DFT results

With PBEsol, we obtain for the (100) surface of SrInP in P4/nmm (6.4 Å film) (remark: doubtful) a vacuum work function of 3.72 eV.
With HSE06, we obtain for a (110) film of AuAg4 (thickness ≈ 9 Å, indexed as {210} in the underlying cubic cell) a computed band-gap energy of 0.00 eV.
Calculations on BaLa2Se3 in No. 164 with r²SCAN yield a unit cell dimension a of 4.407 angstrom, a lattice constant c of 10.97 angstrom, a mass per unit volume of 5.870 g cm⁻³, a mean NN distance of 3.100 angstrom and a minimum nearest-neighbour distance of 3.049 angstrom.
With PBEsol, we obtain for an Ag dopant on a Hg site (site 1 of 2) in BeHg3S4 in No. 121 (sublattice concentration 1/24) (remark: doubtful: the moment doesn't fit the electron count, so bands are partly filled on this k-mesh) a net spin magnetisation per cell of 0.819 μ_B and a maximum atom-resolved spin moment of 0.130 μ_B.
With r²SCAN, we obtain for a neutral Y vacancy defect in Y2Pt3ZnGa4 in No. 115 (30-atom supercell, elemental reference states) a ΔEf of 4.19 eV.
With PBEsol, we obtain for HfPd3 in No. 166 an atomic volume of 15.5 Å³/atom. Experiment gives HfPd3 (P63/mmc) a volume of 15.57 Å³/atom (diffraction).
Calculations on a Se dopant on an O site (3-fold site) in K2Li2RhO4 in No. 12 (sublattice concentration 1/16) with BLYP yield a net spin magnetisation per cell of 0.026 μ_B and a maximum atom-resolved spin moment of 0.482 μ_B.
With SOGGA11, we obtain for a Hg dopant on a Ga site (site 2 of 2) in CaGa4O7 in No. 15 (sublattice concentration 1/8) (remark: doubtful: it includes the strain energy of another functional's geometry) a substitutional energy of 5.86 eV.
With PBEsol, we obtain for a neutral O vacancy defect in Ba3MgO in No. 221 (40 atoms per supercell) a DOS within ~0.4 eV of EF of 1.040 states/eV per atom.
With PBEsol, we obtain for a neutral N interstitial in ZrNb2Fe9 in R-3m (36-atom cell) a DOS within ~0.4 eV of EF of 1.190 states/eV per atom, a spin polarisation in the vicinity of the Fermi level of -9.93 %, a net spin magnetisation per cell of 26.59 μ_B and a maximum atom-resolved spin moment of 1.709 μ_B.
With HSE06, we obtain for a neutral Cr vacancy defect (6-fold site) in CuCr5Se8 in No. 119 (28-atom supercell, elemental reference states) (remark: doubtful: it includes the strain energy of another functional's geometry) a ΔEf of 4.26 eV.
With PBEsol, we obtain for an In dopant on a Si site in LaPdGa2Si in No. 5 (sublattice concentration 1/5) a DOS within ~0.4 eV of EF of 0.317 states/eV per atom.
Calculations on Ta2CSeTe in No. 156 with r2SCAN+D3(BJ) yield a DOS within ~0.2 eV of EF of 0.194 states/eV per atom.
Calculations on a neutral Sr interstitial in SrRh6Sn3As in P-6m2 (33-atom cell) with HSE12s yield a DOS within ~0.4 eV of EF of 0.291 states/eV per atom.
With optB88-vdW, we obtain for a W dopant on a Mo site in ordered Ta0.5Nb0.5Mo in No. 123 (25% W substitution) a DOS within ~0.4 eV of EF of 0.716 states/eV per atom.
Calculations on a (111)-oriented Ca2Rh surface in No. 225 (7.9 Å thick film) with HSEsol yield a DOS within ~0.2 eV of EF of 0.617 states/eV per atom.
Calculations on a Co dopant on a Pt site (site 1 of 3) in BaPt2P3 in No. 14 (sublattice concentration 1/8) with r²SCAN yield a substitutional energy of 1.54 eV.
With vdW-DF-cx, we obtain for the (10-10) surface of Zr3Ir2AuAl3 in P-62m (18.9 Å film) a DOS within ~0.2 eV of EF of 0.499 states/eV per atom.
Calculations on La2Pd3PtAgGa3 in No. 8 with PBEsol (remark: doubtful: the k-mesh, or the interpolation on it, may be too coarse) yield a unit cell dimension a of 8.179 angstrom, a cell length b of 8.262 angstrom and a lattice constant c of 12.11 angstrom.
With GW (G₀W₀@r2SCAN), we obtain for MgCd5S2Te4 in No. 8 a computed largest energy gap near the Fermi level of 1.154 eV and a computed E_gap (HOMO-LUMO) of 1.154 eV.
Calculations on a (0001)-oriented PdAu12In6 surface in No. 148 (8.0 Å thick film) with HSE06 yield a vacuum work function of 4.55 eV.
Calculations on Mn3Fe3Co in No. 160 with PET-OMat-S (machine-learned potential) (remark: not the ground state) yield a bulk modulus B of 74 GPa.
Calculations on a (110)-oriented Cs2TaF2Br4 surface in No. 12 (6.1 Å thick film) with r²SCAN yield a DOS within ~0.2 eV of EF of 0.576 states/eV per atom.
With HSE06, we obtain for a (010)-oriented BiSb3Te6 surface in No. 11 (8.5 Å thick film) a computed band-gap energy of 1.04 eV. As measured, bulk BiSb3Te6 (alloy, R-3m) has a band gap of 0.17 eV (FTIR absorption edge).
With PBEsol, we obtain for the (010) surface of HfTiNiSi3 in Amm2 (3.7 Å film) a DOS within ~0.2 eV of EF of 0.771 states/eV per atom, a spin polarisation in the vicinity of the Fermi level of 9.05 % and a maximum atom-resolved spin moment of 0.797 μ_B.
Calculations on neutral C at an interstitial site in palladium sesquioxide in No. 65 (Pd-rich environment, 30 atoms per supercell) with PBEsol yield a ΔEf of 1.88 eV.
Calculations on a Sc dopant on an Y site in Y3Rh2NiIn3 in No. 157 (sublattice concentration 1/9) with BEEF-vdW yield a DOS within ~0.4 eV of EF of 0.660 states/eV per atom.
With SCAN, we obtain for gamma-titanium aluminide a DOS within ~0.4 eV of EF of 0.782 states/eV per atom.
With r²SCAN, we obtain for ordered TaWS1.5Se2.5 in No. 156 a DOS within ~0.4 eV of EF of 0.328 states/eV per atom.
Calculations on the (010) surface of Ca2AlNbO6 in P21/c (8.1 Å film) with r²SCAN yield an electron affinity χ of 3.00 eV.
Calculations on the (110) surface of SrMg2Bi2 in C2/m (9.0 Å film) with HSE06 yield an IP of 4.60 eV.
With MACE-MPA-0 (machine-learned potential), we obtain for Ni5AgIn9 in No. 157 an elastic constant C44 of 37.30 GPa and a polycrystalline Poisson's ratio ν (Hill average) of 0.305.